Calculated properties

According to DFT-r2SCAN, InSbS [P21/m] has a mean atomic volume of 28.6 A^3/atom.
At the LC-ωPBE level, SnAu2BaTe4 [I222] shows a mean atomic volume of 35.1 A^3/atom.
At the DFT (LDA) level, Al4CSO3 [Cmc21] shows a mean atomic volume of 13.3 A^3/atom.
At the DFT (LDA) level, TaHfK2O6 [Fm-3m] shows a mean atomic volume of 13.0 A^3/atom.
At the DFT-HSE06 level, Cu3PtSr2 [R-3m] shows a mean atomic volume of 19.8 A^3/atom.
At the r2SCAN+rVV10 level, CaRuO4 [I41/a] shows a mean atomic volume of 12.7 A^3/atom.
According to r2SCAN+rVV10, ordered ZnS0.875Se0.125 [P3m1] has a mean atomic volume of 19.7 A^3/atom.
At the r2SCAN+rVV10 level, ZrSc2O [Cmmm] shows a mean atomic volume of 17.4 A^3/atom.
At the DFT-r2SCAN level, Sn2HgMgP4 [I-4] ([001] axis strained uniaxially by -0.8%) shows a mean atomic volume of 25.2 A^3/atom.
At the rVV10 level, Pb2VI6 [C2/m] shows a mean atomic volume of 39.8 A^3/atom.
According to rVV10, NbOBr2 [C2] has a mean atomic volume of 23.2 A^3/atom.
According to CHGNet 0.3.0 (machine-learned potential), Na3TeF [Pm-3m] (under 4 GPa) has a mean atomic volume of 18.6 A^3/atom.
At the DFT (LDA) level, Al2AgTi [P-6m2] shows a mean atomic volume of 15.6 A^3/atom.
According to DFT (LDA), C2BiO3 [C2/m] (remark: doubtful: it relaxed to a cell whose proportions differ from the given one's by over 8%) has a mean atomic volume of 13.2 A^3/atom.
At the DFT-r2SCAN level, Ru4V3Ti [P4/mmm] shows a mean atomic volume of 13.6 A^3/atom.
At the DFT-PBEsol level, InPOS3 [P1] shows a mean atomic volume of 22.5 A^3/atom.
According to DFT-PBEsol, MoZr2HfN4 [P2/m] has a mean atomic volume of 11.2 A^3/atom.
According to DFT-HSE06, AlPd2 [I4/mmm] has a mean atomic volume of 14.3 A^3/atom.
At the mBEEF level, TlRb2NO4 [Imm2] shows a mean atomic volume of 18.5 A^3/atom.
At the vdW-DF2 level, Ba2LaTaO6 [R-3] (-3% biaxial strain in the (0001) plane) shows a mean atomic volume of 16.8 A^3/atom.
According to MACE-MPA-0 (machine-learned potential), zinc-blende MgS has a mean atomic volume of 23.2 A^3/atom. As measured, MgS (Fm-3m) has a volume of 17.61 Å³/atom (diffraction).
At the DFT-PBEsol level, K3Lu3SeS5 [P31m] shows a mean atomic volume of 24.8 A^3/atom.
According to rVV10, Mg2ScPb [P4/mmm] has a mean atomic volume of 23.0 A^3/atom.
At the TM level, Mg2PN3 [Cmc21] (biaxial ε_∥ = -1%, (100) plane) shows a mean atomic volume of 10.6 A^3/atom. As measured, unstrained Mg2PN3 (Cmc21) has a volume of 10.87 Å³/atom (diffraction).